Calculated properties

DFT (PBEsol) run on ZnGeAsP [I212121] finished: E_form = -0.2 eV per atom
MACE-MPA-0 (machine-learned potential) run on FeTi2S4 [C2/m, monoclinic] finished: E_form = -1.1 eV per atom
DFT (PBEsol) run on CdGePAs [R3m, rhombohedral] finished: E_form = 0.1 eV per atom
PBE+D3(BJ) run on beta-trisilicon tetranitride [P6_3/m, hexagonal] (remark: doubtful: it includes the strain energy of another functional's geometry) finished: E_form = -1.2 eV per atom; vs measured: formation enthalpy -828 kJ/mol (powder, 298.15 K, fluorine combustion calorimetry)
MACE-MPA-0 (machine-learned potential) run on GaInO3 [Cm] finished: E_form = -1.8 eV per atom
PET-OMat-S (machine-learned potential) run on Fe4CoNi2 [R-3m] finished: E_form = 0.0 eV per atom
DFT (PBE) run on InScO3 [P6_3/mmc, hexagonal] finished: E_form = -2.5 eV per atom
SevenNet-0 (machine-learned potential) run on Cs2H2SeSO8 [Pc, monoclinic] finished: E_form = -1.4 eV per atom